First-principles data

Formula; Symmetry; Theory; Remark; Enthalpy of formation [eV atom⁻¹]; observed
Ag₅CuAu₂; Pmm2, No. 25; DFT (r2SCAN); -; 0.0; -
MgAu₈Ga₂; C2/m, No. 12; MS0; doubtful: it includes the strain energy of another functional's geometry; -0.3; -
SrRhNiGa₂; I-4m2, No. 119; OFR2; doubtful: it includes the strain energy of another functional's geometry; -0.5; -
Sc₄Ni₃PtSe₁₄; R-3m, No. 166; DFT (r2SCAN); -; -0.9; -
Zr₃ScIr₆In₄; Pm, No. 6; DFT (r2SCAN); -; -0.7; -
TaTcIrAl; F-43m, No. 216; hybrid DFT (HSE06); doubtful: it includes the strain energy of another functional's geometry; -1.0; -
LaCoSb₂; P4/nmm, No. 129; PET-OMat-S (machine-learned potential); -; -0.7; -
MoSnS₄; Pmmn, No. 59; r²SCAN+rVV10; -; -0.5; -
SrMgHfZrSb₄; P-1, No. 2; hybrid DFT (HSE06); doubtful: it includes the strain energy of another functional's geometry; -0.7; -
Ca₂Co₂BC; Imma, No. 74; SevenNet-0 (machine-learned potential); -; -0.2; -
Y₂IrAuC; P4/mmm, No. 123; MACE-MPA-0 (machine-learned potential); -; -0.7; -
Y₄SbBi₃; P2/c, No. 13; optB86b-vdW; doubtful: it includes the strain energy of another functional's geometry; -1.0; -
In₅PAs₄; I4/mmm, No. 139; DFT (r2SCAN); -; -0.1; -
Lu₂Zr₂O₇; C2/m, No. 12; hybrid DFT (HSE06); -; -3.6; -
V₂Ru₃Ge₂; R3m, No. 160; hybrid DFT (HSE06); doubtful: it includes the strain energy of another functional's geometry; -0.6; -
ScNaNb2O7; C2; DFT (r2SCAN); -; -3.1; -
LaAl₂SnSi; Cmcm, No. 63; hybrid DFT (HSE06); -; -0.3; -
CaPtO3; P6322; DFT (r2SCAN); -; -1.7; -
KCuCl₂; R-3m, No. 166; PBEsol+D3(BJ); doubtful: it includes the strain energy of another functional's geometry; -1.1; -
CoPSe (cobalt phosphoselenide); Pbca, No. 61; DFT (r2SCAN); -; -0.5; -
CdHg₃Se₄; P-43m, No. 215; mBEEF; -; -0.3; -
RbBaRhF₆; F-43m, No. 216; DFT (r2SCAN); -; -2.9; -
Al₄Se₃S₃; Cm, No. 8; PET-OMat-S+D3(BJ) (machine-learned potential); -; -1.0; -
BaSiF₆ (barium hexafluorosilicate); Fm-3m, No. 225; DFT-LDA; doubtful: it includes the strain energy of another functional's geometry; -3.7; BaSiF6 (R-3m): formation enthalpy = -2952 kJ/mol (standard-value table reproduced from Lange's Handbook)
PtSi₄P₄; P1, No. 1; r²SCAN+rVV10; doubtful: it includes the strain energy of another functional's geometry; -0.3; -
RhPd₄Pt₄; Cm, No. 8; hybrid DFT (HSE06); -; 0.0; -
Au₂AgIn; I-4m2, No. 119; DFT (PBEsol); -; -0.1; -
Ta₃Nb₅Co₈; Cm, No. 8; DFT (PBEsol); -; -0.2; -
HfPtGa6; R-3m; DFT-LDA; doubtful: it includes the strain energy of another functional's geometry; -0.3; -
ZrNbFe₂As₂; Pmn2₁, No. 31; SCAN; doubtful: it includes the strain energy of another functional's geometry; -0.6; -
Sc₈TaSbS₄; Amm2, No. 38; rev-vdW-DF2; doubtful: it includes the strain energy of another functional's geometry; -1.2; -
Mg₈Pt₂Ni; C2/m, No. 12; MACE-MPA-0 (machine-learned potential); -; -0.4; -